Simulation summary

compound, space group, case, functional, remark, volume [Å³ per atom], lab value
CoIrAgCu, Pmm2, -, r²SCAN+rVV10, -, 13.6, -
As4Cd2InV, I-4, -, r2SCAN meta-GGA, -, 26.3, -
AmO2 (americium(IV) oxide), Fm-3m, -, r2SCAN meta-GGA, -, 12.9, volume 12.95 Å³/atom (diffraction)
Cu4Pd, P4_2/m, -2.4% biaxial strain in the (001) plane, PET-MAD-S 1.6 (machine-learned potential), -, 12.0, unstrained Cu4Pd (P42/m): volume 12.44 Å³/atom (diffraction)
Ca3BiClBr2, P4/mmm, -, GGA-PBEsol, -, 31.5, -
FeNbO6Pb2, Fm-3m, +2.4% uniaxial strain along [110], HSE06 hybrid DFT, not the ground state, 12.8, -
KB6, Pm-3m, -, r2SCAN meta-GGA, -, 10.7, -
As3In7P2Sb2, R3m, +0.5% uniaxial strain along [0001], PET-OMat-S (machine-learned potential), -, 30.7, -
CaZrPb2O6, F-43m, -, DFT-LDA, -, 14.2, -
BrI3K2Pt, Amm2, -, DFT-LDA, -, 35.2, -
NiAgB2Cl8, P-3m1, -, r2SCAN meta-GGA, -, 22.0, -
Co2TaV, P2_1/m, at 8 GPa, PET-MAD-S 1.6 (machine-learned potential), -, 12.5, -
ZrTiO4 (zirconium titanate), P-42_1m, -, r²SCAN+rVV10, -, 11.6, -
VS2H, R3m, +1% uniaxial strain along [1-100], rVV10, -, 13.7, -
Al4C6Nb3, R-3m, -, GGA-PBEsol, -, 11.1, -
InGa2AuP4, P-42m, -, GGA-PBEsol, -, 21.4, -
Be2Si2P3As, C2, -, PET-OMat-S+D3(BJ) (machine-learned potential), -, 16.8, -
C3Te8, P-1, at 1 GPa, r²SCAN+D3(BJ), -, 27.9, -
Mg2AuInS4, I-42m, +3% biaxial strain in the (001) plane, GGA-PBEsol, -, 23.2, -
Cd3MgS2Te2, R3m, -, r2SCAN meta-GGA, -, 29.6, -
Pb2Rh2U, I4/mmm, -, GGA-PBEsol, -, 21.7, -
MgPbSnTe4Zn, P2/m, -, MACE-MPA-0 (machine-learned potential), -, 29.6, -
AuGa3Ge2Sc3, P-62m, -, vdW-DF-cx, -, 18.1, -
SiC, P-4m2, -, GGA-PBEsol, -, 10.5, SiC (R3m): volume 10.36 Å³/atom (diffraction)